Calculations on MgSbSe3 (space group R-3, No. 148) with PBE+D3(BJ) yield a ΔE_f of -0.47 eV/atom.
Calculations on SrNi2Ge2 (space group I4/mmm) with DFT (PBE) yield an a-axis length of 4.200 Å, a length of lattice vector c of 10.35 Å, a volumetric mass density of 6.373 g/cm³, an average nearest-neighbor distance of 2.568 Å and a minimum nearest-neighbour distance of 2.382 Å. Experiment gives SrNi2Ge2 (I4/mmm) a = 4.178, c = 10.252 Å (ThCr2Si2 type, polycrystal, powder X-ray diffraction).
Calculations on a V(Si)[0] center (next to 2 Ge and 2 Si) in ordered Ge0.375Si0.625 (space group Pmm2, No. 25) ((001)-oriented, in-plane biaxial strain of +1.5%, supercell size 32 atoms) with DFT (PBEsol) (remark: doubtful) yield a calculated gap between the highest occupied and lowest unoccupied levels of 0.000 eV.
Calculations on strontium titanate (SrTiO3) (space group P4/mbm, No. 127) with rigid-ion Morse (force field) yield a bulk modulus B of 169 GPa. Experimentally, SrTiO3 (cubic perovskite, Pm-3m) has a bulk modulus of 174.2 GPa (calculated from measured elastic constants).
With DFT (PBEsol), we obtain for tantalum pentoxide (Ta2O5) (space group Pmmn, No. 59) an average volume per atom of 13.8 A^3/atom. Experimentally, Ta2O5 (Pmmm) has a volume of 12.73 Å³/atom (diffraction).
Calculations on a N(O) center (site 7 of 8) in ordered Sn0.5Si0.5O2 (space group P21, No. 4) (1 in every 16 substituted) with DFT (PBE) yield an a-axis length of 7.547 Å, a b-axis lattice constant of 7.379 Å, a length of lattice vector c of 7.621 Å, a mean dopant–nearest-neighbour distance of 1.782 Å and a volume change per atom of -3.244 %.
Calculations on rock-salt tin monosulfide (space group Fm-3m, No. 225) with DFT (PBEsol) yield a calculated gap between the highest occupied and lowest unoccupied levels of 0.000 eV.
Calculations on the (10-10) surface of Hf2TiC3 (space group P-3m1) (11.2 Å film) with r2SCAN meta-GGA yield a work function of 3.58 eV.